Simulation summary

| Crystal | Symmetry | System | Method | Remark | Result | expt. |
|---|---|---|---|---|---|---|
| MgZnSn2O6 | #146 | at 4 GPa | r2SCAN | - | hole conductivity effective mass (directional harmonic mean) 2.018 mₑ | - |
| Ga2InN3 | #146 | +1.6% uniaxial strain along [0001] | PET-OMat-S (machine-learned potential) | - | E(ε) − E(0) 2.714 meV atom⁻¹; uniaxial stress (tension positive) 4.193 GPa | - |
| WMoCo2Al4 | #25 | - | vdW-DF-cx | not the ground state | net magnetization 0.08 μB per atom | - |
| BaAl2HfO6 | #123 | - | r2SCAN | - | cell volume per atom 10.4 Å^3/atom | - |
| NaTl-type LiGa | - | on the lattice of LiAl | r2SCAN | - | N(E) within ~0.2 eV of EF 0.145 states/eV per atom | - |
| Zn2STe | #156 | -1.5% biaxial strain in the (11-20) plane | PBE+D3(BJ) | - | cell volume per atom 23.2 Å^3/atom | - |
| Cr2Au | I4/mmm | - | SevenNet-l3i5 (machine-learned potential) | - | cell volume per atom 13.8 Å^3/atom | - |
| Zn4TeSe3 | P-43m | at 8 GPa | r2SCAN+D3(BJ) | - | cell volume per atom 21.3 Å^3/atom | - |
| PdWSe4 | #10 | - | rev-vdW-DF2 | - | formation energy per atom -0.21 eV per atom | - |
| olivine lithium cobalt(II) phosphate | - | +3% uniaxial strain along [010], other dimensions held | SevenNet-0 (machine-learned potential) | - | E(ε) − E(0) 3.376 meV atom⁻¹; uniaxial stress (tension positive) 3.396 GPa | - |
| BiSbV2O8 | Imm2 | - | r2SCAN | - | largest local spin magnetic moment μ_spin 1.150 Bohr magnetons | - |
| SrPbTi2O6 | #44 | +1.5% uniaxial strain along [001] | PBE | - | maximum first-shell Pb–neighbour separation r_max 3.310 Å; mean ε_trans -0.180 % | - |
| NbMoCN | #156 | +1.5% uniaxial strain along [0001], other dimensions held | LDA | - | N(E) within ~0.2 eV of EF 0.372 states/eV per atom; mean Fermi speed 3.181 10⁵ m/s | - |
| LiNiP2O7 | C2 | +0.8% biaxial strain in the (100) plane | HSEsol | - | calculated electronic band gap 1.36 eV | - |
| MgCu2Zn3O6 | R3 | - | PBEsol | - | N(E) within ~0.4 eV of EF 0.357 states/eV per atom; spin polarisation in the vicinity of the Fermi level -88.72 %; largest local spin magnetic moment μ_spin 0.577 Bohr magnetons | - |
| Mg2Zn2SeTe3 | #6 | +3% biaxial strain in the (001) plane, other dimensions held | B3LYP | - | calculated electronic band gap 1.97 eV | - |
| Ba2TiSnO6 | #123 | -2.4% biaxial strain in the (100) plane | PBE | - | E(ε) − E(0) 15.82 meV atom⁻¹; average in-plane stress (tensile positive) -8.048 GPa | - |
| NiAg3In8 | #5 | - | PBEsol | - | calculated electronic band gap 0.00 eV | - |
| Ti2Si4C5 | #166 | on the lattice of Zr2Si4C5 | rVV10 | - | average nearest-neighbor distance 2.004 Å; average distance from the Ti site to its 6 nearest neighbors 2.331 Å | - |
| SrO2 | I4/mmm | - | r2SCAN | - | cell volume per atom 13.9 Å^3/atom | volume 13.76 Å³/atom (diffraction) |
| MnP-type platinum monogermanide | - | +1.6% biaxial strain in the (001) plane, other dimensions held | LDA | - | N(E) within ~0.2 eV of EF 0.263 states/eV per atom | - |
| MgCd3Zn2O6 | #156 | - | r2SCAN | - | cell volume per atom 14.0 Å^3/atom | - |
| h-boron nitride | - | +2% uniaxial strain along [11-20] | rev-vdW-DF2 | - | lattice parameter c 6.554 Å; density 2.270 g/cc; average nearest-neighbor distance 1.449 Å; distance from nitrogen to the closest atom in its first coordination shell 1.449 Å; maximum first-shell N–neighbour separation r_max 1.466 Å; mean ε_trans -0.173 % | unstrained BN (graphite-like, P63/mmc): density 2.25 g/cm³ (crystal specific gravity); unstrained BN (hexagonal (layered), P63/mmc): a = 2.504, c = 6.661 Å |
| NbOS | - | freestanding sheet, -2.4% biaxial strain in its plane | r2SCAN | - | N(E) within ~0.2 eV of EF 1.171 states/eV per atom; E(ε) − E(0) 23.03 meV atom⁻¹; average in-plane stress σ2D (+ tensile, − compressive) -5.599 N/m | - |
| Cu2FeSnSe4 | I-42m | +0.5% biaxial strain in the (001) plane | HSE03 | - | largest local spin magnetic moment μ_spin 3.343 Bohr magnetons | - |
| Re3N | #187 | +3% biaxial strain in the (11-20) plane | PBEsol | - | E(ε) − E(0) 54.05 meV atom⁻¹; average in-plane stress (tensile positive) 22.96 GPa | - |
| Ge2N2O | #36 | +1% biaxial strain in the (100) plane | PBE | - | maximum first-shell Ge–neighbour separation r_max 1.857 Å; strain perpendicular to the (100) plane -0.437 % | - |
| PbZnTe2 | P-6m2 | - | rev-vdW-DF2 | - | formation energy per atom -0.17 eV per atom | - |
| Ga4P2AsSb | R3m | - | PBEsol | doubtful: the cell is unstable against strain in DFT | second-order elastic constant C11 74.37 GPa; second-order elastic constant C12 94.97 GPa; second-order elastic constant C13 33.99 GPa; second-order elastic constant C33 142.4 GPa; second-order elastic constant C44 35.72 GPa | - |
| HfZr3O8 | P-4m2 | -3% biaxial strain in the (001) plane | PBEsol | - | a 3.471 Å; lattice parameter c 10.49 Å; density 7.625 g/cc; average nearest-neighbor distance 2.042 Å; distance from oxygen to the closest atom in its first coordination shell 2.033 Å; maximum first-shell O–neighbour separation r_max 2.046 Å | - |
| Cs2LiLaBr6 | Fm-3m | on the lattice of Cs2LiLaI6 | RPBE | - | calculated minimum direct band gap 3.422 eV | - |
| Co3NiAl4 | #146 | -1.5% uniaxial strain along [11-20], other dimensions held | CHGNet 0.3.0 (machine-learned potential) | - | E(ε) − E(0) 1.849 meV atom⁻¹; uniaxial stress (tension positive) -3.364 GPa | - |